{"formula": "monoclinic germanium(IV) sulfide", "sg": "P21", "xc": "rev-vdW-DF2", "formation energy [eV per atom]": -0.3, "observed": "GeS2 (P21/c): formation enthalpy -125 kJ/mol (at 298 K, by fluorine bomb calorimetry)"}
{"formula": "tetragonal ZrTe4", "sg": "P4/mcc", "xc": "r²SCAN", "formation energy [eV per atom]": -0.7}
{"formula": "Sc6TaNbO2", "sg": "Fm-3m", "xc": "MS-PBEl", "formation energy [eV per atom]": -1.0}
{"formula": "orthorhombic Sr2OI2", "sg": "Ibam", "xc": "SevenNet-l3i5+D3(BJ) (machine-learned potential)", "formation energy [eV per atom]": -2.4}
{"formula": "monoclinic YLu3Sb2Te2", "sg": "Cm", "xc": "r²SCAN+SOC", "formation energy [eV per atom]": -1.3}
{"formula": "anti-CdCl2-type yttrium hypocarbide", "xc": "SOGGA", "formation energy [eV per atom]": -0.3}
{"formula": "tetragonal Sc3Si2", "sg": "P4/mbm", "xc": "HSE06", "formation energy [eV per atom]": -0.8}
{"formula": "tetragonal yttrium oxide fluoride", "xc": "TPSS", "remark": "doubtful: it includes the strain energy of another functional's geometry", "formation energy [eV per atom]": -3.9, "observed": "YOF (R-3m): formation enthalpy -1235 kJ/mol (powder, 298 K, oxide melt drop solution calorimetry)"}
{"formula": "trigonal MgCd4Hg3S8", "sg": "P3m1", "xc": "PET-MAD-S 1.6+D3(BJ) (machine-learned potential)", "formation energy [eV per atom]": -0.7}
{"formula": "trigonal CdHgMg4S6", "sg": "P3m1", "xc": "LDA", "formation energy [eV per atom]": -1.2}
{"formula": "tetragonal LaPtSi3", "sg": "I4mm", "xc": "PBEsol", "formation energy [eV per atom]": -0.9}
{"formula": "rhombohedral CsNaPtH2", "sg": "R3m", "xc": "r²SCAN", "formation energy [eV per atom]": -0.3}
{"formula": "monoclinic GaY2BP4", "sg": "Pm", "xc": "HSE06", "formation energy [eV per atom]": -0.7}
{"formula": "BaSrLuBiO6", "sg": "F-43m", "xc": "HSE06", "formation energy [eV per atom]": -2.5}
{"formula": "tetragonal SrIrFeB2", "sg": "I-4m2", "xc": "PBEsol", "formation energy [eV per atom]": -0.4}
{"formula": "tetragonal CaMgSbH", "sg": "P4/nmm", "xc": "r²SCAN", "formation energy [eV per atom]": -0.8}